First-principles data

| compound | symmetry | system | functional | volume per atom [A^3/atom] | measured |
|---|---|---|---|---|---|
| C8F8 | I4_1/a | - | r2SCAN+rVV10 | 11.8 | volume 12.62 Å³/atom (125 K, diffraction) |
| Li2Ba4Cd3As6 | Cmcm | - | DFT (r2SCAN) | 27.1 | - |
| Cu4TiTe4 | P-43m | - | DFT (r2SCAN) | 23.8 | - |
| Hf32C16O | R-3m | nonmagnetic calculation | DFT (r2SCAN) | 16.0 | - |
| HgAs2 | P-3m1 | nonmagnetic calculation | r2SCAN+rVV10 | 26.9 | - |
| Ba11In6O3 | I4/mcm | - | r2SCAN+rVV10 | 32.9 | - |
| InAl7Si16O40(O2)4 | P1 | - | r2SCAN+rVV10 | 12.2 | - |
| Ga16SbAs11P4 | I-42m | - | r2SCANh | 22.3 | - |